Simulation summary

MnPtSb (F-43m) | DFT (r2SCAN) | density of states within about 0.4 eV of the Fermi energy 0.310 states/eV per atom | largest local spin magnetic moment μ_spin 4.122 μB [measured: ordered moment = 4.02 μB (for Mn, XMCD sum rules)]
orthorhombic platinum silicide(100) surface, 8.4 Å slab | DFT-PBEsol | density of states within about 0.2 eV of the Fermi energy 0.354 states/eV per atom